DFT results

[HISS] TiSnS2Se2 (Cm), -0.8% uniaxial strain along [010]: calculated electronic band gap = 0.0 eV
[optB88-vdW] cubic TiIn7 (Fm-3m): density of states N(E) averaged over approximately EF ± 0.2 eV = 0.767 states/eV per atom
[WC] orthorhombic MoCu (Pmma): density of states N(E) averaged over approximately EF ± 0.2 eV = 0.743 states/eV per atom, mean magnitude of the group velocity on the Fermi surface = 3.777 10⁵ m/s
[DFT-PBEsol] monoclinic TiMo4 (C2/m), under biaxial strain of +3% in the (010) plane: calculated electronic band gap = 0.0 eV
[SevenNet-l3i5 (machine-learned potential)] orthorhombic Ce2O2Cl5 (Cmmm), under biaxial strain of -0.75% in the (010) plane: strain energy Es = 1.084 meV/atom, mean in-plane stress (negative in compression) = -0.786 GPa
[sX-LDA] PbHfS3 (R-3c): calculated lowest direct band-gap energy E_dir = 1.700 eV
[DFT (r2SCAN)] rhombohedral Sr2CuO2I (R-3m), under biaxial strain of -2.4% in the (0001) plane: strain energy Es = 9.643 meV/atom, mean in-plane stress (negative in compression) = -2.621 GPa
[optB88-vdW] cubic MnCr3Pt12 (Im-3m) (remark: doubtful: it includes the strain energy of another functional's geometry): E_form = -0.2 eV atom⁻¹
[HSE06+D3(BJ)] triclinic C10H8Br2Cl2N2Pt (P-1), at 4 GPa: lowest zone-center optical phonon frequency (negative if imaginary) = 53.51 cm-1
[DFT-PBEsol] triclinic BaAu2SnTe3Se (P1): D_calc = 7.286 g/cm3, ⟨dNN⟩ = 2.684 Å, unit-cell edge length a = 6.871 Å, b-axis lattice constant = 6.940 Å, lattice parameter c = 6.968 Å, avg. NN distance at the Te site (2 neighbors) = 2.701 Å
[DFT (r2SCAN)] monoclinic Au2CdSiS3Se (Cm): avg. NN distance at the Cd site (3 neighbors) = 2.597 Å
[B3LYP] triclinic BaAg2ZrTeS2Se (P1): calculated electronic band gap = 2.5 eV
[r²SCAN+D3(BJ)] rhombohedral Ba2GaAl (R3m) (remark: doubtful): density of states N(E) averaged over approximately EF ± 0.2 eV = 0.465 states/eV per atom, mean magnitude of the group velocity on the Fermi surface = 2.603 10⁵ m/s
[DFT (LDA)] monoclinic MeCN (P21/c), at 6 GPa: direction-averaged hole mass mh (harmonic mean) = 1.698 mₑ
[r²SCAN+D3(BJ)] SrZnO2 (R-3m), -1% biaxial strain in the (10-10) plane: calculated electronic band gap = 2.8 eV; vs experiment: SrZnO2 (Pnma): band gap 3.95 eV (nanostructure, optical absorption edge)
[PBEsol+DMFT] orthorhombic HfMnCoPt (Pmmm), (001)-plane biaxial strain: +1%, cell clamped out of plane: largest long-lived d-shell local moment in the paramagnetic state = 3.236 μB, maximum short-time (τ = 0) d-shell moment = 3.456 μB
[DFT (r2SCAN)] orthorhombic NaZn2AlSe4 (Ama2): effective mass of electrons = 0.16 mₑ
[RPA@r²SCAN] cubic strontium plumbate (Pm-3m): E_form = -1.8 eV atom⁻¹; vs experiment: SrPbO3 (Pnma): formation enthalpy -949.4 kJ/mol, or -1.968 eV/atom (powder, 298.15 K, isoperibol solution calorimetry in 6M HCl)
[rev-vdW-DF2] VMoS2Se2 (R3m), -1.6% biaxial strain in the (0001) plane: volume per atom = 18 Å^3/atom
[MACE-MPA-0+D3(BJ) (machine-learned potential)] orthorhombic bismuth niobate (Cmc21): lowest zone-center optical phonon frequency (negative if imaginary) = -84.40 cm-1
[DFT (r2SCAN)] tetragonal Rh4NiPdZn6 (I4/mmm): E_form = -0.4 eV atom⁻¹
[r²SCAN-L] tetragonal Ca5In4Sn (P4/mmm): density of states N(E) averaged over approximately EF ± 0.2 eV = 0.480 states/eV per atom
[hybrid DFT (HSE06)] WNbPt2 (Cmmm) (remark: doubtful: it includes the strain energy of another functional's geometry): E_form = -0.5 eV atom⁻¹
[PET-OMAD-S (machine-learned potential)] monoclinic Ag5Au2 (C2/m), under biaxial strain of -1% in the (100) plane: strain energy Es = 1.671 meV/atom, mean in-plane stress (negative in compression) = -1.624 GPa
[DFT-PBEsol] Cd3Be2Se5 (Imm2): volume per atom = 23 Å^3/atom
[hybrid DFT (HSE06)] delafossite LaCuO2, under biaxial strain of +1.5% in the (11-20) plane: calculated electronic band gap = 3.9 eV
[WC] antiperovskite tetracobalt nitride, at 16 GPa: volume per atom = 9 Å^3/atom
[DFT (r2SCAN)] monoclinic Pt2NiAgCo8 (P2/m), lattice fixed to that of Pt2NiAgCu8: density of states N(E) averaged over approximately EF ± 0.4 eV = 0.801 states/eV per atom, degree of spin polarisation around EF = -69.54 %, highest spin moment of any atom = 2.085 μB
[DFT-PBEsol] tetragonal FeNi3Cu4 (I4/mmm), at 15 GPa: unit-cell edge length a = 3.415 Å, lattice parameter c = 14.07 Å, D_calc = 9.838 g/cm3, ⟨dNN⟩ = 2.415 Å, avg. NN distance at the Fe site (12 neighbors) = 2.450 Å
[DFT (r2SCAN)] alpha-Ga4GeO8, uniaxial strain ∥ [010]: -3%: unit-cell edge length a = 12.45 Å, b-axis lattice constant = 2.921 Å, lattice parameter c = 9.492 Å, D_calc = 5.658 g/cm3, ⟨dNN⟩ = 1.850 Å, shortest bond length from O to its first coordination sphere = 1.815 Å; vs experiment: Ga4GeO8 (C2/m): a = 12.169, b = 3.005, c = 9.414 Å (diffraction, on the paper's own axes)
[OFR2] FePt3 (P4/mmm): density of states N(E) averaged over approximately EF ± 0.4 eV = 0.854 states/eV per atom, highest spin moment of any atom = 3.341 μB; vs experiment: FePt3 (Cu3Au type, Pm-3m): ordered moment 3.3 μB (for Fe, 0 K, saturation moment)
[DFT-PBEsol] tetragonal Cs2RbVOF5 (I4mm): E_form = -2.8 eV atom⁻¹